Within DFT (r2SCAN), CaPt3Si (I4mm) is found to have an intrinsic resistivity at 300 K of 17.4 μΩ·cm.
Cd2ZnSeTe2 (I-4m2) (+3.6% shear strain between [001] and [100]) was studied in Stillinger-Weber (force field) (remark: without LO-TO splitting), where its highest-frequency Γ mode without LO–TO splitting equals 266 1/cm.
Within DD-r2SCANH, RbPbSbCl6 (P312) is found to have a computed band gap Eg of 5.15 eV.
BaAu5Zn (I-4m2) was studied in PET-OMat-S (machine-learned potential), where its heat of formation equals -0.39 eV/atom.
ScGaAlN3 (P3m1) was studied in DFT (PBEsol), where its low-frequency dielectric constant equals 38.2.
Sc2Ru3Al (Cmmm) was studied in DFT (PBEsol), where its intrinsic resistivity at 300 K equals 14.9 μΩ·cm.
MgLaPdSi2 (F222) was studied in hybrid DFT (HSE06), where its atomic volume equals 19.2 Å^3/atom.
BaMg2O3 (Immm) (biaxially strained by -1.5% in the (010) plane) was studied in DFT (PBEsol), where its atomic volume equals 12.9 Å^3/atom.
Within MN15, NaSnAs (P63mc) is found to have a computed band gap Eg of 1.75 eV. In the lab, NaSnAs (P63mc) shows a band gap of 0.65 eV (powder, diffuse reflectance).
Within r2SCAN+rVV10, TiWS2Se2 (Cm) is found to have a theoretical density of 6.321 g/cm3, a ⟨dNN⟩ of 2.444 angstrom, an a of 12.65 angstrom, a unit-cell parameter b of 3.290 angstrom, a cell length c of 5.779 angstrom and a ∠(a, c) of the conventional cell of 97.52 degrees.
zinc-blende GaSb (F-43m) (+1.5% biaxial strain in the (110) plane) was studied in r2SCAN+D4, where its E(ε) − E(0) equals 4.774 meV per atom and its mean in-plane stress (negative in compression) equals 1.757 GPa.
Within DFT (PBEsol), CoAl7 (P2/m) is found to have an atomic volume of 14.8 Å^3/atom.
Within DFT (PBEsol), RbTl2CO3F (P21/m) is found to have an atomic volume of 18.3 Å^3/atom.
Within DFT (r2SCAN), Zn3NCl2I (Pm) is found to have a minimum optical phonon frequency ω_min at the Γ point (imaginary modes negative) of 58.28 1/cm, an average electronic part of the relative permittivity of 4.188 and an isotropically averaged refractive index n(λ → ∞) of 2.046.
TiPH (F-43m) was studied in DFT (r2SCAN) (remark: without LO-TO splitting), where its highest-frequency Γ mode without LO–TO splitting equals 410 1/cm.
NbRuSi (I4mm) was studied in DFT (r2SCAN), where its intrinsic resistivity at 300 K equals 44.9 μΩ·cm.
Within r2SCAN+D4, CuInSiS4 (I-4) (+0.5% biaxial strain in the (001) plane) is found to have a low-frequency dielectric constant of 9.0.
Within r2SCAN+rVV10, Pt2Se3Te (P3m1) is found to have a computed band gap Eg of 0.00 eV.
Within LAK, InAlO3 (R3m) (biaxially strained by -2.4% in the (11-20) plane) is found to have an atomic volume of 10.8 Å^3/atom.
Within hybrid DFT (HSE06), Pb2Cd2SeSTe2 (Pm) is found to have a computed lowest direct bandgap of 0.815 eV.
Within BLYP, NaTaO3 (R-3) is found to have a computed band gap Eg of 4.70 eV. In the lab, NaTaO3 (orthorhombic perovskite, Pnma) shows a band gap of 4.0 eV.
Pd2Ag2Zn (I4/mmm) was studied in PET-OMat-S (machine-learned potential), where its heat of formation equals -0.30 eV/atom.
RbAgSe (P63/mmc) (using the RbAgS cell parameters) was studied in hybrid DFT (HSE06), where its ⟨dNN⟩ equals 2.873 angstrom and its mean distance between the selenium site and the 3 closest atoms equals 2.540 angstrom.
Within SevenNet-0 (machine-learned potential), Nb8Hf (I4/mmm) is found to have an atomic volume of 18.6 Å^3/atom.
RbK2TlBr4 (P2/m) (+3.6% biaxial strain in the (001) plane) was studied in RS-DDH+SOC, where its computed band gap Eg equals 5.69 eV.
Within TPSS, GeHfO3 (P21/m) is found to have a heat of formation of -2.61 eV/atom.
Within HSE06+D3, WCl6 (R-3) (at 4 GPa) is found to have a volume change of -22.11 %.
Within DFT (PBEsol), CaNiZnAl2 (I4mm) (using the SrNiZnAl2 cell parameters) is found to have an electronic density of states near the Fermi level (within about 0.2 eV) of 0.589 states/eV per atom.
Within CAM-B3LYP, Sc4La3BiO12 (P1) (-2% biaxial strain in the (001) plane) is found to have a computed band gap Eg of 7.57 eV.
ZrS (Cmcm) was studied in hybrid DFT (HSE06), where its atomic volume equals 17.4 Å^3/atom. In the lab, ZrS (P4/nmm) shows a volume of 19.88 Å³/atom (diffraction).
Within DFT (LDA), NbMn4Cd (F-43m) (using the NbMn4In cell parameters) is found to have a computed band gap Eg of 0.00 eV.
BaRu2Cd (R-3m) was studied in DFT (PBEsol), where its atomic volume equals 25.3 Å^3/atom.